DFT results

r²SCANh gives rhombohedral O6 Pb2 W1 Zn1 (No. 146) a formation energy of -1.8 eV/atom.
r2SCAN gives orthorhombic As2 K2 Os1 (No. 72) a density of 4.76 g/cm³, an energy above competing phases of 131 meV/atom, a cohesive energy of 3.45 eV/atom and a states at Fermi level of 0.68 per eV per atom.
r2SCAN gives orthorhombic Ir3 Mo1 (No. 59) a density of 19.37 g/cm³, an energy above competing phases of 29 meV/atom, a cohesive energy of 7.08 eV/atom and a states at Fermi level of 0.62 per eV per atom.
PBE predicts that hexagonal As2 Ni3 S1 Sc3 (No. 189) has a calculated band gap of 0.0 eV.
r²SCAN+rVV10 gives orthorhombic Br1 Cl1 Zn1 (No. 25) an exfoliation energy of 12.2 meV/Å².
r2SCAN predicts that hexagonal Ru2 Sc3 Si3 (No. 193) has a volume of 16 Å³/atom.
r2SCAN predicts that tetragonal Co1 Mg1 Se2 (No. 115) has a largest atomic moment of 2.33 μB, a magnetisation of 0.00 T and a lead of parallel spins over the best other order of -124 meV per magnetic atom.
DD-r²SCANH predicts that BeSiO3 (Pbcm) has an excess of the least direct gap over the band gap by DD-r2SCANH of 0.19 eV.
r²SCAN+rVV10 predicts that vulcanite CuTe (No. 59) has a shear modulus of 16 GPa and a Young's modulus of 41 GPa.
PBE gives orthorhombic Hf1 V1 W1 (No. 74) a density of 13.21 g/cm³, an energy above competing phases of -4 meV/atom, a cohesive energy of 6.84 eV/atom and a states at Fermi level of 1.38 per eV per atom.
r²SCAN+rVV10 gives orthorhombic Ba1 Ra1 S4 Si1 (No. 62) a net magnetic moment of 0.0 μB/atom.
r²SCAN+rVV10 gives Cs2AgSnBr6 (Fm-3m) a net magnetic moment of 0.0 μB/atom.
r²SCAN+U gives monoclinic Be2 Li1 Mo1 O4 (No. 13) a volume of 8 Å³/atom.
HSEsol gives monoclinic Cs2 Pd3 Se5 (No. 8) a net magnetic moment of 0.0 μB/atom.
r2SCAN gives monoclinic Cu1 Lu1 S2 (No. 8) a calculated band gap of 1.8 eV.
r2SCAN predicts that orthorhombic Cu1 Ni3 O4 (No. 65) has a shear modulus of 85 GPa and a Young's modulus of 223 GPa.
LDA predicts that tetragonal Ag2 Ba1 C4 N4 (No. 139) (compare: mixture) has a volume in LDA of 18.10 Å³ per atom and a formation energy in LDA of 0.062 eV per atom.
r2SCAN predicts that cubic B1 Rh3 Sc1 (No. 221) has a volume of 14 Å³/atom. In experiments on B1 Rh3 Sc1 (Pm-3m), the volume is 13.56 Å³/atom (diffraction).
r2SCAN gives rhombohedral Cr1 Ru3 Si3 Te1 (No. 146) a volume of 15 Å³/atom.
r2SCAN predicts that orthorhombic B2 Ti2 Zn1 (No. 47) has a net magnetic moment of 0.0 μB/atom.
r²SCAN+rVV10 predicts that Hg3O2Cl2 (P-1) has a lattice energy of 244.5 kJ/mol.
r2SCAN gives hexagonal Be4 Si2 Zr3 (No. 189) a net magnetic moment of 0.0 μB/atom.
r2SCAN predicts that monoclinic Cs1 Li1 O4 W1 (No. 8) has a formation energy of -2.4 eV/atom.
r2SCAN predicts that orthorhombic Ga1 Hg1 Zr1 (No. 65) has a bulk modulus of 100 GPa.
r²SCAN+D4 predicts that rhombohedral As1 Ge1 (No. 160) has a density of 5.05 g/cm³, an energy above competing phases of 130 meV/atom and a states at Fermi level of 0.19 per eV per atom. In experiments on As1 Ge1 (tetragonal high-pressure phase (distorted NaCl), quenched, I4mm), the density is 6.1 g/cm³ (X-ray density).
the RPA on formation and cohesion (on PBEsol's orbitals) predicts that orthorhombic B2 Tc1 V1 (No. 38) has a formation energy by the RPA of -0.62 eV per atom and a cohesive energy by the RPA of 6.34 eV per atom.
PBE gives monoclinic Lu1 O6 Sc3 (No. 15) a density of 5.08 g/cm³, an energy above competing phases of 106 meV/atom and a cohesive energy of 6.96 eV/atom.
HSE06 predicts that K2NaInF6 (Fm-3m) has a calculated band gap of 7.7 eV.
r2SCAN predicts that orthorhombic Co1 Ge1 Mg1 (No. 74) has a volume of 14 Å³/atom.
r2SCAN gives Pa2UAl (P42/mmc) a formation energy of -0.1 eV/atom.
r2SCAN predicts that hexagonal As1 K1 Sr1 (No. 189) has a calculated band gap of 0.8 eV.
r²SCAN+rVV10 predicts that monoclinic As3 Cr1 Rb1 Re2 (No. 11) has a volume of 23 Å³/atom.